DFT results

According to r2SCAN meta-GGA, Cs2CuO2 (Imma, no. 74) has a maximum local magnetic moment of 0.58 Bohr magnetons, a saturation magnetization of 0.00 T and a magnetic energy difference ΔE = E_other − E_FM (lowest-energy other order) of -11 meV per magnetic atom. At the r2SCAN+rVV10 level, Sn2(BF4)F3 (Ima2, no. 46) shows a formation enthalpy of -2.73 eV per atom. At the r2SCAN meta-GGA level, RbKO (P4/nmm, no. 129) shows a ρ of 3.51 g cm⁻³ and a cohesive energy (E_coh) of 2.57 eV per atom. According to r2SCAN+U, Fe2VO5F (Cc) has a mean atomic volume of 10.4 A^3/atom. According to r2SCAN meta-GGA, cesium titanium trichloride (P63/mmc, no. 194) has a maximum local magnetic moment of 1.38 Bohr magnetons and a saturation magnetization of 0.00 T. According to DFT (PBE), rhenium trioxide (P42/mnm, no. 136) has a mean atomic volume of 11.9 A^3/atom. In experiments on ReO3 (Pm-3m), the volume is 13.02 Å³/atom (diffraction). At the r2SCAN meta-GGA level, CaMnAl (Imma, no. 74) shows a formation enthalpy of -0.19 eV per atom. At the HSE06 hybrid DFT level, SrZnB2O5 (C2) shows a theoretical energy gap of 5.54 eV. According to r2SCAN+U, TlFeF4 (P4/mbm) has a mean atomic volume of 15.3 A^3/atom. According to r2SCAN+rVV10, magnesium perchlorate (I-4m2, no. 119) has a mean atomic volume of 11.4 A^3/atom. Experimentally, Mg(ClO4)2 (P21/c) has a volume of 12.82 Å³/atom (296 K, diffraction). According to r2SCAN meta-GGA, cadmium carbonate (Pnma, no. 62) has a magnetic moment per atom of 0.00 μB per atom. According to HSE06 hybrid DFT, La2S3 (Cmcm) has a theoretical minimum direct band gap of 1.98 eV. When La2S3 (γ, Th3P4-defect structure, I-43d) is measured, the optical gap is 2.8 eV. According to HSEsol, K2PtAs2 (Cmcm) has a theoretical energy gap of 0.92 eV. According to rev-vdW-DF2, Pb3S2I2 (R-3m, no. 166) has a mean atomic volume of 32.6 A^3/atom. At the DD-r2SCANH with spin-orbit coupling level, CsAg2ICl2 (P21/m, no. 11) shows a theoretical energy gap of 4.45 eV. According to r2SCAN+rVV10, TlMgPS4 (C2/m) has a mean atomic volume of 23.8 A^3/atom. At the HSE06 hybrid DFT level, ArKTeF7 (Cmcm, no. 63) shows a theoretical energy gap of 5.47 eV. According to r2SCAN meta-GGA, ZrIrB (Pmma) has a bulk elastic modulus of 250 GPa. According to r2SCAN+rVV10, RbTlBr3 (C2, no. 5) has a ρ of 5.37 g cm⁻³ and a cohesive energy (E_coh) of 2.70 eV per atom. At the DFT (PBE) level, Li9Co2Al3 (P4/mmm, no. 123) shows a magnetic moment per atom of 0.04 μB per atom. According to r2SCAN meta-GGA, NaBeSbF6 (P21, no. 4) has a formation enthalpy of -2.92 eV per atom. At the DD-r2SCANH level, LiClO4·3H2O (P63mc, no. 186) shows a theoretical energy gap of 10.83 eV. At the r2SCAN meta-GGA level, LiCoSbO4 (Imma, no. 74) shows a ρ of 5.41 g cm⁻³, a signed distance to the hull of all other phases (positive above) of 78 meV/atom and a cohesive energy (E_coh) of 4.48 eV per atom. At the DFT (PBE) level, Cs3LiAu4 (I-43m, no. 217) shows a formation enthalpy of -0.22 eV per atom. According to r2SCAN meta-GGA, Fe4Co5Ge3 (I-4m2, no. 119) has a formation enthalpy of -0.18 eV per atom. According to r2SCAN meta-GGA, CsRhF4 (C2/c, no. 15) has a mean atomic volume of 16.4 A^3/atom. At the r2SCAN meta-GGA level, Pt2NiAl (Fm-3m) shows a formation enthalpy of -0.63 eV per atom. According to r2SCAN meta-GGA, LiSnS2 (R-3m, no. 166) has a mean atomic volume of 19.4 A^3/atom. At the r2SCAN meta-GGA level, PdPbBi2 (Cmce, no. 64) shows a theoretical energy gap of 0.00 eV. According to r2SCAN+U, Na2CaTiO4 (P21/m, no. 11) has a ρ of 2.52 g cm⁻³ and a signed distance to the hull of all other phases (positive above) of 132 meV/atom. At the r2SCAN meta-GGA level, LaOS (Cmce, no. 64) shows a magnetic moment per atom of 0.00 μB per atom. At the HSE06 hybrid DFT level, matlockite-type strontium fluoroiodide shows a theoretical energy gap of 5.47 eV.